When a sheet of Bi2S3 in R-3m (2 layers) is calculated with HSE06@PBE, the calculated smallest direct gap is 1.417 eV. In experiments on Bi2S3 (Pnma), the smallest direct gap is 1.7 eV (electrodeposited film).
When orthorhombic MgSiN2 is calculated with HSE06@PBE, the calculated smallest direct gap is 5.781 eV. As measured, MgSiN2 (Pna21) has a smallest direct gap of 6.35 eV (film, optical transmittance).
We ran RPBE on PbSnTe2(110) in P4/mmm, tetragonal (t_film = 9.7 Å) and found that its calculated smallest direct gap is 0.365 eV.
When Ba2Si(111) in Fm-3m, cubic (t_film = 18.5 Å) is calculated with r2SCAN meta-GGA, the calculated smallest direct gap is 0.348 eV.